According to DFT (LDA), L10 CoPt (space group P4/mmm) (+4.5% equibiaxial strain in (001)) has a V/N of 13.0 Å3/atom. In the lab, unstrained CoPt (P4/mmm) shows a volume of 13.34 Å³/atom (diffraction).
According to hybrid DFT (HSE06), Sr2LiAuO4 (space group P4/mmm) has a V/N of 13.9 Å3/atom.
According to HISS, MnAlB (space group C2/m) (+2.4% biaxial strain in the (001) plane) has a V/N of 10.3 Å3/atom.
At the DFT (LDA) level, CsRbCu2H4 (space group F-43m) shows a V/N of 14.3 Å3/atom.
According to WC, lithium hexafluoromolybdate(IV) (space group P312) (-0.5% equibiaxial strain in (0001)) has a V/N of 11.1 Å3/atom. Experimentally, unstrained Li2MoF6 (P42/mnm) has a volume of 11.21 Å³/atom (diffraction).
According to hybrid DFT (HSE06), SrZnSn (space group P-6m2) has a V/N of 29.0 Å3/atom.
According to DFT (LDA), Ni2AuZn (space group P4/mmm) has a V/N of 12.2 Å3/atom.
According to DFT (LDA), Pt2Pd2GeSi3 (space group Pm) has a V/N of 14.9 Å3/atom.
According to rVV10, C28H14O6 (space group P2_1/c) (at p = 2 GPa) (remark: doubtful: the cell isn't fully relaxed) has a V/N of 8.9 Å3/atom. When C28H14O6 (P21/c) at ambient pressure is measured, the volume is 10.24 Å³/atom (diffraction).
At the r²SCAN-L level, Li3VO4 (space group I-42m) shows a V/N of 10.4 Å3/atom. When Li3VO4 (Pmn21) is measured, the volume is 10.65 Å³/atom (diffraction).
According to BEEF-vdW, Mo3Rh (space group Pm-3n) (-0.75% equibiaxial strain in (110)) has a V/N of 15.4 Å3/atom.
At the SCAN level, CdMgSeTe (space group Pmn2_1) shows a V/N of 30.2 Å3/atom.
At the DFT (PBEsol) level, TaMo2S4 (space group C2/m) shows a V/N of 16.0 Å3/atom.
At the DFT (r2SCAN) level, YGaH6 (space group Fm-3m) shows a V/N of 14.1 Å3/atom.
According to rev-vdW-DF2, GeSiC (space group P-3m1) (-2.4% equibiaxial strain in (0001)) has a V/N of 14.3 Å3/atom.
At the MACE-MPA-0 (machine-learned potential) level, Mg2Au2AsSb (space group P3m1) shows a V/N of 21.7 Å3/atom.